## CsCl (caesium chloride) [Pm$\bar{3}$m], -4.5% (110) biaxial strain
AM05 results
remark: without LO-TO splitting
highest-frequency Γ mode without LO–TO splitting: 128 cm⁻¹
experimental value: CsCl (Pm-3m): highest zone-centre phonon 101 cm⁻¹ (film, far-infrared transmission)